r2SCAN+rVV10 gives orthorhombic carbon dioxide (CO2) [No. 64] a bulk modulus of 12 GPa. When CO2 (I, Pa-3) is measured, the bulk modulus is 6.1 GPa.
PET-OMat-S+D3(BJ) (machine-learned potential) gives rhombohedral MgZn4SeTe4 [No. 160] a Voigt–Reuss–Hill shear modulus of 18.83 GPa, an E_VRH of 49.81 GPa, a single-crystal elastic constant C11 of 76.80 GPa, a single-crystal elastic constant C12 of 32.93 GPa, a single-crystal elastic constant C13 of 28.23 GPa and a single-crystal elastic constant C33 of 89.27 GPa.
PET-OMat-S (machine-learned potential) predicts that monoclinic TiV3Co4Si4 [No. 6] has a volume of 12.3 Å^3/atom.
r²SCAN gives tetragonal Na2ScRuO6 [No. 123] (P4/mmm order with 33% unlike pairs) a largest single-site spin moment (m_max) of 0.385 μB and a ΔE vs. Fm-3m order of 156.4 meV per atom.
LDA predicts that tetragonal Fe4Ni5 [No. 139] has a DOS within ~0.2 eV of E_F of 1.090 states/eV per atom, a spin polarization P close to the Fermi level of -70.14 % and a largest single-site spin moment (m_max) of 2.646 μB.
HSE06 predicts that trigonal Cd2SeTe [No. 156] has a calculated electronic band gap of 1.06 eV.
PBEsol predicts that orthorhombic CoRuNi2 [No. 25] (P4mm order) has a net magnetic moment μ of 0.45 μB/atom.
r²SCAN predicts that rhombohedral Sr8RuPtO12 [No. 148] has a crystal density of 6.019 g/cc, an average distance from each atom to its closest neighbor of 2.239 Å, a cell length a of 9.786 Å, a unit-cell parameter c of 11.87 Å and a mean bond length between the Pt site and its 6 nearest neighbours of 2.072 Å.
r²SCAN predicts that Sr2CrNbO6 [Fm-3m] (spins ferromagnetic) has a net magnetic moment μ of 0.30 μB/atom.
HSE06 predicts that rhombohedral Cd4PbS5 [No. 160] has a calculated electronic band gap of 2.14 eV.
PBEsol gives tetragonal RuFe3Cd4 [No. 123] (remark: without LO-TO splitting) an ω_max(Γ) of 221 cm-1.
r²SCAN predicts that CaCrCoC2 [I-4m2] has a single-crystal elastic constant C13 of 63.31 GPa, a single-crystal elastic constant C33 of 166.8 GPa, a single-crystal elastic constant C44 of 23.42 GPa, a largest single-site spin moment (m_max) of 1.317 μB, a polycrystalline Poisson's ratio ν (Hill average) of 0.286 and a speed of sound (longitudinal, polycrystalline) of 6.286 km s⁻¹.
r²SCAN predicts that rutile niobium dioxide has an isotropic aggregate V_S of 4.199 km s⁻¹ and an elastic-constant Debye temperature T_D of 615.8 K. In the lab, NbO2 (I41/a) shows a Debye temperature of 597 K (from elastic constants, from low-temperature ultrasonic elastic constants). In the lab, NbO2 (tetragonal, I41/a) shows a transverse speed of sound of 4.069 km/s (298 K, Hill average from single-crystal constants, ultrasonic pulse).
HSE06 gives tetragonal Sc4PtAg3 [No. 123] a bulk modulus of 95 GPa.
MACE-MPA-0 (machine-learned potential) gives tetragonal Zn2InPN4 [No. 82] a single-crystal elastic constant C44 of 101.9 GPa, a polycrystalline Poisson's ratio ν (Hill average) of 0.280, a speed of sound (longitudinal, polycrystalline) of 6.476 km s⁻¹, an isotropic aggregate V_S of 3.579 km s⁻¹ and an elastic-constant Debye temperature T_D of 519.4 K.
PBEsol gives cubic Hf6MoSi [No. 200] a volume of 19.2 Å^3/atom.
PBEsol gives WCu12 [Im-3] a volume of 12.4 Å^3/atom.
PBEsol+DMFT predicts that Co4N3 [I4/mmm] has a highest long-lived on-site d-electron moment in the paramagnetic (PM) phase of 0.413 μB, a max. d-shell μ_inst of 1.571 μB and an effective mass enhancement of 1.603.
HSE06 gives chalcopyrite cadmium germanium arsenide [No. 122] (at 1 GPa) a calculated electronic band gap of 0.57 eV. In the lab, CdGeAs2 (I-42d) at ambient pressure shows a band gap of 0.57 eV.
WC gives tetragonal iron digermanide (FeGe2) [No. 123] (spins alternating (110) planes) a calculated electronic band gap of 0.00 eV. Experiment gives FeGe2 (I4/mcm) a band gap of 0 eV (metallic, no gap).
HSE06 predicts that monoclinic Ta5Mo2 [No. 12] has a lowest zone-center optical phonon frequency (negative if imaginary) of 90.54 cm-1.
r2SCAN+D3(BJ) gives monoclinic Hf4Te5S3 [No. 8] a volume of 28.2 Å^3/atom.
SCAN predicts that wurtzite indium antimonide [No. 186] has a volume of 34.7 Å^3/atom. In experiments on InSb (F-43m), the volume is 33.98 Å³/atom (diffraction).
PBEsol+DMFT predicts that LaCr2AlO6 [R3] (remark: not the ground state) has a highest long-lived on-site d-electron moment in the paramagnetic (PM) phase of 2.912 μB and a max. d-shell μ_inst of 3.055 μB.